Computed values

SnSb (P-6m2); rSCAN; calculated band gap 0.0 eV [measured: SnSb (alloy, R-3m): band gap 0 eV (metallic, no gap)]
La₂ZnPbSi₂ (Imm2), in the unit cell of La₂HgPbSi₂; optB88-vdW; calculated band gap 0.0 eV